| Formula | Space group | System | measured | Theory | Remark | Result |
|---|---|---|---|---|---|---|
| ordered YGaAl<sub>0.5</sub>In<sub>0.5</sub>N<sub>3</sub> | P1 | neutral Y vacancy (site 1 of 2), 36 atoms per supercell | - | PBEsol | - | total spin magnetic moment of the cell 3 Bohr magnetons; largest on-site spin moment 0.754 Bohr magnetons |
| rock-salt MgO | - | - | bulk modulus = 160.3 GPa (ground-state structure, not zinc-blende) | PBE+D3(BJ) | - | bulk modulus K 155 GPa |
| ordered In<sub>0.75</sub>Ga<sub>0.25</sub>Se<sub>0.5</sub>S<sub>0.5</sub> | P3m1 | neutral In vacancy (next to 1 In and 3 Se), 32 atoms per supercell | - | PBE+D3(BJ) | doubtful | calculated width of the largest electronic gap close to E<sub>F</sub> 0.328 eV |
| beta-Sn(101) surface | - | t<sub>film</sub> = 17.0 Å | bulk Sn (I41/amd): band gap = 0 eV (a metal, no gap) | LDA | - | calculated band gap 0.0 eV |
| ordered W<sub>0.5</sub>Mo<sub>0.5</sub>Si<sub>2</sub> | P4/mmm | - | - | r2SCAN | - | E<sub>form</sub> -0.4 eV atom⁻¹ |
| ordered CdSe<sub>0.5</sub>Te<sub>0.5</sub> | R3m | neutral Cd vacancy (next to 1 Se and 3 Te), 28 atoms per supercell | - | PBEsol | - | average outward displacement of the defect's nearest neighbors -0.364 Å; maximum change in position of a host atom 0.412 Å |
| Sc<sub>3</sub>SnC | Pm-3m | - | - | LAK | - | DOS within ~0.4 eV of E<sub>F</sub> 0.403 states/eV per atom |
| ordered Sc<sub>0.6</sub>Al<sub>0.4</sub>N(110) surface | I4/mmm | t<sub>film</sub> = 6.5 Å | - | PBE | doubtful: it includes the strain energy of another functional's geometry | surface energy per unit area 1.0 J m-2 |
| ordered GeTe<sub>0.25</sub>Se<sub>0.75</sub> | - | two-dimensional crystal | - | PET-MAD-S 1.6 (machine-learned potential) | doubtful: it relaxed to a cell whose proportions differ from the given one's by over 8% | ΔE<sub>mix</sub> vs. isostructural 2D GeSe and 2D GeTe 10.13 meV per atom |
| NbWTe4 | P-6m2 | neutral Te vacancy (next to 3 Nb), 24-atom cell | - | rev-vdW-DF2 | - | average outward displacement of the defect's nearest neighbors 0.256 Å; maximum change in position of a host atom 0.435 Å |
| rock-salt BaSe(110) surface | Fm-3m | t<sub>film</sub> = 6.9 Å | BaSe (cubic, Fm-3m): ionisation energy = 4.7 eV (298 K, photoelectric threshold) | r2SCAN | - | VBM depth below vacuum 3.7 eV |
| Ti<sub>3</sub>Nb<sub>2</sub>CN<sub>4</sub> | Cm | neutral Nb vacancy (next to 2 C and 4 N), 30 atoms per supercell | - | PBEsol | - | DOS within ~0.4 eV of E<sub>F</sub> 0.335 states/eV per atom |
| Ti<sub>2</sub>BC(100) surface | P2<sub>1</sub>/m | t<sub>film</sub> = 13.1 Å | - | LDA | - | DOS within ~0.2 eV of E<sub>F</sub> 0.296 states/eV per atom |
| K<sub>3</sub>P(0001) surface | P6<sub>3</sub>/mmc | t<sub>film</sub> = 9.7 Å | - | PET-OMat-S (machine-learned potential) | - | surface energy per unit area 0.2 J m-2 |
| TiSiC2 | P3m1 | (11-20) surface, 9.7 Å film | - | PBE | - | CBM depth below vacuum 3.3 eV |
| rhombohedral GeSe | - | two-dimensional crystal, 2L | GeSe (Pnma): electron affinity = 4.27 eV (ionisation energy less the band gap) | PBEsol | doubtful | CBM depth below vacuum 4.6 eV |
| NbSe<sub>2</sub> | Cm | - | - | r2SCAN | doubtful | DOS within ~0.4 eV of E<sub>F</sub> 0.683 states/eV per atom |
| Si<sub>6</sub>Ge<sub>5</sub>Sn | P3m1 | neutral Si vacancy (site 2 of 6), 36-atom supercell, elemental reference states | - | PBE | doubtful | E<sub>f</sub> 0.2 eV |
| β-GaSe | P63/mmc | sheet, 2 layers | - | GLLB-SC | - | electron band mass 0.16 m0 |
| CdCl<sub>2</sub> | R-3m | two-dimensional crystal, 2L | - | HSE06@PBE | - | VBM depth below vacuum 8.9 eV |
| ilmenite-type LiTaO<sub>3</sub> | R-3 | - | LiTaO3 (R3c): band gap = 4.7 eV | PBEsol | - | calculated band gap 4.4 eV |
| Ba<sub>3</sub>Al<sub>2</sub>Si<sub>2</sub>(010) surface | Immm | t<sub>film</sub> = 12.8 Å | - | vdW-DF-cx | - | DOS within ~0.2 eV of E<sub>F</sub> 0.592 states/eV per atom |
| anti-Th3P4-type La<sub>4</sub>Sb<sub>3</sub> | - | - | - | PBE | doubtful | DOS within ~0.4 eV of E<sub>F</sub> 0.953 states/eV per atom |
| InGa<sub>5</sub>PAs<sub>5</sub> | P3m1 | neutral Ga vacancy (site 5 of 5), 36-atom supercell, elemental reference states | - | PBEsol | doubtful | E<sub>f</sub> 2.0 eV |
| ordered W<sub>0.75</sub>Mo<sub>0.25</sub>(010) surface | Immm | t<sub>film</sub> = 4.5 Å | - | PBE | - | DOS within ~0.2 eV of E<sub>F</sub> 1.007 states/eV per atom |
| ordered Cd<sub>0.5</sub>Mg<sub>0.5</sub>WO<sub>4</sub> | P2 | - | - | LDA | - | volume 11 Å³ per atom |
| pentlandite-type FeCo<sub>8</sub>S<sub>8</sub> | - | - | - | PBEsol | - | E<sub>form</sub> -0.6 eV atom⁻¹ |
| ordered MgGe<sub>0.5</sub>Si<sub>0.5</sub>N<sub>2</sub> | Pc | - | - | optB88-vdW | - | calculated band gap 3.5 eV |
| Fe<sub>2</sub>PtPd | Pmmm | - | - | PBE | doubtful: it includes the strain energy of another functional's geometry | E<sub>form</sub> -0.2 eV atom⁻¹ |
| ordered NiGe<sub>0.5</sub>Si<sub>0.5</sub> | Pmn2<sub>1</sub> | - | - | PBE | - | volume 13 Å³ per atom |
| Ge<sub>3</sub>Sc<sub>2</sub>Se<sub>3</sub>Te<sub>3</sub> | P-1 | - | - | PBEsol | - | calculated gap between the highest occupied and lowest unoccupied levels 0.000 eV |
| L10 CoNi(110) surface | - | t<sub>film</sub> = 6.9 Å | - | PBEsol | doubtful | spin polarization around the Fermi energy -74.21 % |